First-principles data

We ran PET-MAD-S 1.6 (machine-learned potential) on AlInAg2S2TeSe [P1, No. 1] and found that its wavenumber of the lowest-lying optical phonon at the Brillouin zone centre (negative if imaginary) is 26.63 1/cm. We ran MACE-MPA-0 (machine-learned potential) on Mo3Ru3Co2 [Pmm2] and found that its K_0 is 257 GPa. When intermetallic Ca2PdAu3In2 [P3m1, No. 156] (at 2 GPa) is calculated with r²SCAN, the lattice constant a is 4.662 Å, the unit cell dimension c is 9.043 Å, the theoretical density is 9.826 g/cm3, the average nearest-neighbour interatomic distance is 2.851 Å, the min. Ca–1NN distance is 2.975 Å and the first-shell Ca bond distance (max.) is 3.506 Å. When MgZnGeSiAs4 [I-4] (+2.4% uniaxial strain along [110], other dimensions held) is calculated with PBEsol, the computed bandgap is 0.7 eV. When HgAg2SiS2Se2 [C2, No. 5] is calculated with r²SCAN, the V/N is 24 Å³ per atom. We ran PBEsol on Rh8Co [I4/mmm] (at 6 GPa) and found that its DOS near E_F (about ±0.2 eV) is 1.404 states/eV per atom and its spin polarisation near the Fermi level is 9.88 %. When the niobium mercury aluminum carbide Nb4HgAlC2 [P-6m2, No. 187] is calculated with PET-OMat-S (machine-learned potential), the wavenumber of the lowest-lying optical phonon at the Brillouin zone centre (negative if imaginary) is 59.16 1/cm. We ran PBEsol+DMFT on intermetallic Fe3Co [Immm, No. 71] and found that its largest screened d-shell local moment in the paramagnetic phase is 2.123 Bohr magnetons and its largest equal-time local magnetic moment of any d shell is 2.523 Bohr magnetons. When Zn2HgS2Te [Cm] is calculated with WC, the V/N is 23 Å³ per atom. When Ta2O5 [C2/m] is calculated with DD-r2SCANH, the computed E_g (direct) is 6.137 eV. When Ta2O5 (Amm2) is measured, the band gap is 4.0 eV (powder, diffuse reflectance). When C4H5N3O2 [P1, No. 1] (at 6 GPa) is calculated with rVV10 (remark: doubtful), the electron effective mass m* is 2.14 m0. We ran HSE06 on intermetallic HfScIr2 [P42/mmc, No. 131] (+3.6% uniaxial strain along [100]) (remark: doubtful: the cells may differ in a second way, such as a distortion that only some of them made, so their differences needn't come from the stated change) and found that its DOS near E_F (about ±0.4 eV) is 0.410 states/eV per atom. We ran BEEF-vdW on the silver copper chloride AgCu2Cl4 [P-42m, No. 111] (at 1 GPa) and found that its DOS near E_F (about ±0.2 eV) is 1.221 states/eV per atom. When Ti3Pt2Ni [P21/m] is calculated with SevenNet-0 (machine-learned potential), the K_0 is 158 GPa. We ran PET-OMAD-S+D3(BJ) (machine-learned potential) on the lanthanum tin bromide La2SnBr2 [R-3m, No. 166] and found that its V/N is 32 Å³ per atom. We ran WC on Mn2LaGeSi [I4mm, No. 107] (+1.5% biaxial strain in the (001) plane) and found that its DOS near E_F (about ±0.2 eV) is 0.621 states/eV per atom, its spin polarisation near the Fermi level is -15.37 %, its largest local spin magnetic moment μ_spin is 1.842 Bohr magnetons, its E_MAE (easy axis > 0) is 0.379 meV/atom, its volumetric magnetocrystalline anisotropy K_mc (positive for easy axis, negative for easy plane) is 3.533 MJ/m³ and its element-resolved orbital moment for the most magnetic element is 0.046 Bohr magnetons.